β-gallium oxide was studied in revPBE+D3, where its bulk modulus equals 160 GPa. Measurements on it find a bulk modulus of 182.6 GPa (single crystal, resonant ultrasound spectroscopy). bcc niobium was studied in vdW-DF3-opt2, where its lattice constant a equals 3.288 Å. As measured, it has a = 3.301 Å (bcc, 293 K, hydrogen free). Within PBE, CuMnO2 (space group C2/m) is found to have a theoretical band gap of 0.66 eV. bismuth copper oxyselenide (space group P4/nmm) was studied in SCAN, where its formation energy equals -0.61 eV/atom. half-Heusler ZrCoSb was studied in r2SCAN, where its longitudinal speed of sound equals 5.68 km/s, its transverse speed of sound equals 3.26 km/s and its Debye temperature equals 406 K. Experiment gives ZrCoSb (F-43m) a longitudinal speed of sound of 5.623 km/s, a transverse speed of sound of 3.12 km/s (give or take 0.22, at room temperature, by ultrasonic pulse-echo, on a polycrystal) and a Debye temperature of 399 K (from elastic constants, from measured speeds of sound). ferberite (iron tungstate) was studied in LAK, where its lattice constant a equals 4.747 Å, its lattice constant b equals 5.752 Å, its lattice constant c equals 5.011 Å and its cell angle β equals 89.68 degrees. Measurements on it find a = 4.742, b = 5.716, c = 4.971 Å (single crystal, 300 K, single-crystal XRD, on the paper's own axes). CsSbS2 (space group P2_1/c) was studied in HSE06, where its theoretical least direct gap equals 2.76 eV. Within r2SCAN+U+rVV10, iron(II) bromide (space group P-3m1) is found to have a theoretical least direct gap of 2.70 eV. Within r2SCAN0, Ba2B6O9(OH)4 (space group P21) (on the r2SCAN structure) is found to have a theoretical band gap of 8.32 eV. B1 lead selenide was studied in r2SCAN-L, where its volume equals 29.7 Å³/atom. Experiment gives it a volume of 28.71 Å³/atom (diffraction). europium (space group Im-3m) was studied in PBE+D3, where its spin moment of Eu equals 7.04 μB. Experimentally, Eu (phase not stated) has an ordered moment of 5.9 μB (for Eu, 4.2 K, neutron diffraction). Within PBE0, γ-silicon nitride is found to have a lattice constant a of 7.711 Å. When it is measured, a = 7.738 Å (γ, spinel).